formula; space group; system; functional; remark; calculated lowest direct band-gap energy E_dir [eV]; expt.
MoSSe; P-6m2; -2.4% (0001) biaxial strain, out-of-plane dimension fixed; GW (G0W0@PBE); doubtful; 1.570; -
W3MoS4Se4; P3m1; -; vdW-DF; -; 1.255; -
InGaO3; R3c; +1.6% (0001) biaxial strain, out-of-plane dimension fixed; GGA-PBE; -; 1.599; unstrained InGaO3 (β-Ga2O3 type, C2/m): band gap 3.3 eV (approximate)
PAsO4; Pnma; -2.4% (001) biaxial strain, out-of-plane dimension fixed; PBE+rVV10L; -; 4.733; -
MgZnO2; P-4m2; under an applied pressure of 5 GPa; HSEsol; -; 3.718; MgZnO2 (alloy, P63mc): band gap 4.5 eV (film)
WMoSe2Te2; P-6m2; -; PBE+rVV10L; -; 0.458; -
In3GaP4; P-43m; biaxially strained by -1% in the (001) plane; PW91; -; 0.849; In0.75Ga0.25P (P63mc): band gap 1.6 eV (nanostructure, 10 K, photoluminescence assigned to band-to-band emission)
Si3GeSn2; I-4m2; -; HSE06@PBE; -; 0.806; -
NaCuTaNbO6; R3; -; PBE0; -; 2.770; -
cubic Na2MoO4; -; +2% (001) biaxial strain, out-of-plane dimension fixed; HSE06@PBE; -; 6.312; unstrained Na2MoO4 (Fd-3m): optical gap 4.57 eV (absorption edge from [F(R)hv]^2 plot, UV-Vis diffuse reflectance)
In2GaN3; P-3m1; -; GW (G0W0@PBEsol); -; 1.546; -
Ba2SnTiO6; P4mm; initial space group P4mm; LDA; -; 2.964; -
corundum-type Ga2O3; -; +1% uniaxial deformation along [0001]; GGA-PBEsol; -; 2.862; unstrained Ga2O3 (α (corundum), R-3c): smallest direct gap 5.3 eV
Al3Ga3As4Sb2; Cm; -; HSE06@PBE; -; 1.139; -
HgZn2STe2; P3m1; -; HSE; -; 0.251; -
TaVNb2O10; P1; -4.5% (010) biaxial strain, out-of-plane dimension fixed; GGA-PBE; -; 1.843; -
CdZnTe2; P3m1; -; rev-vdW-DF2; -; 0.442; -
InCu7O4; C2/m; biaxially strained by +2.25% in the (001) plane; GGA-PBE; -; 0.680; -
In3AlP2As2; Pm; -; HSE; -; 1.251; -
Zr2TiGeO8; Cm; -; WC; -; 3.551; -
1T-HfS2; P-3m1; -; GW (G0W0@PBE); -; 2.812; -
K2CuAs; Cmcm; -; GGA-PBE; -; 1.124; -
CdInS2Br; C2/m; on the lattice of CdBiS2Br; HSE06@PBE; -; 1.729; -
Mg3ZnO4; P2/m; -; r²SCAN; -; 3.680; -
InScB2S6; R-3; -; GGA-PBEsol; -; 1.622; -
Sc3InN4; Pm-3m; -; HSE; -; 1.756; -
La3ScO6; R3; biaxially strained by +0.8% in the (0001) plane; GGA-PBE; -; 3.856; -
LaLuAl2O6; Pmma; -; PBE0@PBE; -; 6.860; -
SiSe2; Ibam; at 8 GPa; PBE+D3(BJ); -; 1.388; -
Ba2InTaO6; P4/mmm; -; PBE0+D3(BJ)-ATM; -; 4.130; -
rutile GeO2; -; -; GGA-PBEsol; -; 1.576; band gap 4.68 eV (rutile)
Sn4S7Te; R3m; -; GGA-PBE; -; 0.331; -